{"formula": "HZO", "sg": "P-4m2, no. 115", "case": "+1.12% shear deformation between [110] and [001]", "xc": "GGA-PBE", "average distance from each atom to its closest neighbor [Å]": 2.068, "minimum first-shell distance around Hf [Å]": 2.062, "d_max from Hf to its first coordination shell [Å]": 2.071}
{"formula": "Cu2GaAlO4", "sg": "P-3m1", "case": "+3.6% biaxial strain in the (10-10) plane", "xc": "MACE-MPA-0 (machine-learned potential)", "min. optical phonon freq. at Γ (imag. as negative) [cm⁻¹]": 66.94}
{"formula": "CuPt-ordered InGaSb2", "xc": "GGA-PBEsol", "formation energy from the elements [eV per atom]": -0.07}
{"formula": "FeCo7", "sg": "P4/mmm", "xc": "PET-OMat-S (machine-learned potential)", "average volume per atom [Å³/atom]": 11.0}
{"formula": "HfSi2O6", "sg": "C222", "xc": "LDA", "calculated direct band gap [eV]": 4.938}
{"formula": "Al2ZrO5", "sg": "Cmcm", "case": "+1.12% shear strain between [100] and [001]", "xc": "PBE0@PBE", "calculated bandgap [eV]": 7.50}
{"formula": "AgAl", "sg": "P213, no. 198", "xc": "GGA-PBE", "min. optical phonon freq. at Γ (imag. as negative) [cm⁻¹]": 55.16}
{"formula": "LaFe2SbO6", "sg": "R32", "xc": "SevenNet-0 (machine-learned potential)", "remark": "not the ground state", "min. optical phonon freq. at Γ (imag. as negative) [cm⁻¹]": -153.7}
{"formula": "Cu2InGaO4", "sg": "P-3m1, no. 164", "case": "+2.4% (0001) biaxial strain", "xc": "PBE+U", "calculated bandgap [eV]": 0.32}
{"formula": "WMoS4", "sg": "P-6m2, no. 187", "xc": "PBE+D3(BJ)", "average volume per atom [Å³/atom]": 17.3}
{"formula": "PdNi2", "sg": "Immm", "case": "+0.75% uniaxial strain along [001]", "xc": "MACE-MPA-0 (machine-learned potential)", "average volume per atom [Å³/atom]": 12.6}
{"formula": "manganese", "sg": "Fmmm, no. 69", "case": "external pressure of 5 GPa", "xc": "GGA-PBEsol", "density of states within about 0.4 eV of the Fermi energy [states/eV per atom]": 1.700, "maximum local spin moment [Bohr magnetons]": 1.321, "lab value": "Mn (I-43m) at ambient pressure: ordered moment = 1.9 μB (for Mn)"}
{"formula": "Ti2Ag", "sg": "I4/mmm, no. 139", "xc": "LDA", "average volume per atom [Å³/atom]": 16.0}
{"formula": "LuCoC2", "sg": "Amm2, no. 38", "xc": "GGA-PBEsol", "density of states within about 0.2 eV of the Fermi energy [states/eV per atom]": 0.403, "average Fermi velocity [10⁵ m/s]": 2.528}
{"formula": "zinc telluride", "sg": "F-43m, no. 216", "case": "+3.6% (001) biaxial strain, out-of-plane dimension fixed", "xc": "r²SCAN", "directionally averaged hole effective mass (harmonic mean) [m₀]": 0.213, "elastic strain energy [meV atom⁻¹]": 23.11, "direction-averaged in-plane stress σip (positive for tension) [GPa]": 3.380, "lab value": "unstrained ZnTe (zinc blende, F-43m): hole mass = 0.6 m_e (single value)"}
{"formula": "Ba2BiSbO6", "sg": "P4/mmm, no. 123", "xc": "CHGNet 0.3.0 (machine-learned potential)", "average volume per atom [Å³/atom]": 16.7, "lab value": "Ba2BiSbO6 (R-3): volume = 15.66 Å³/atom (diffraction)"}
{"formula": "Cd6S3Se2Te", "sg": "P3m1", "case": "-1.5% biaxial strain in the (0001) plane", "xc": "GGA-PBE", "average volume per atom [Å³/atom]": 28.2}
{"formula": "MgZn2S2Se", "sg": "P3m1, no. 156", "case": "external pressure of 1 GPa", "xc": "GGA-PBE", "length of lattice vector a [Å]": 3.954, "c-axis lattice parameter [Å]": 9.706, "crystal density [g/cm³]": 3.768, "average distance from each atom to its closest neighbor [Å]": 2.377, "minimum first-shell distance around Se [Å]": 2.449, "d_max from Se to its first coordination shell [Å]": 2.583}
{"formula": "Ta3Mn3Al2", "sg": "R3m, no. 160", "xc": "rSCAN", "magnetization M [μB per atom]": 0.80}
{"formula": "příbramite (copper antimony diselenide)", "case": "-3% (010) biaxial strain", "xc": "PW91", "elastic strain energy [meV atom⁻¹]": 10.39, "direction-averaged in-plane stress σip (positive for tension) [GPa]": -2.243}
{"formula": "MgN2", "sg": "I4/mmm", "xc": "PET-OMAD-S (machine-learned potential)", "average volume per atom [Å³/atom]": 9.6}
{"formula": "ZrFe6Ge6", "sg": "P6/mmm", "case": "+1.2% biaxial strain in the (11-20) plane", "xc": "r²SCAN", "density of states within about 0.4 eV of the Fermi energy [states/eV per atom]": 0.476, "spin polarization near the Fermi level [%]": -19.12, "maximum local spin moment [Bohr magnetons]": 2.575, "elastic strain energy [meV atom⁻¹]": 3.613, "direction-averaged in-plane stress σip (positive for tension) [GPa]": 3.414, "lab value": "unstrained ZrFe6Ge6 (P6/mmm): ordered moment = 1.96 μB (for Fe, 2 K, powder neutron diffraction)"}
{"formula": "Ni2In-type Cu2In", "xc": "GGA-PBE", "density of states within about 0.2 eV of the Fermi energy [states/eV per atom]": 0.198}
{"formula": "InPS4", "sg": "I-4, no. 82", "case": "+3% axial strain along [100] at fixed cross-section", "xc": "LDA", "calculated direct band gap [eV]": 2.190, "lab value": "unstrained InPS4 (I-4): band gap = 3.44 eV"}